DFT results

We ran DD-r2SCANH on zircon-type scandium vanadate (I4$_1$/amd) and found that its theoretical largest eigenvalue gap in the neighborhood of the Fermi level is 4.898 eV and its theoretical HOMO-LUMO gap is 4.898 eV. When it is measured, the optical gap is 3.49 eV (77 K, lowest band of the luminescence excitation spectrum).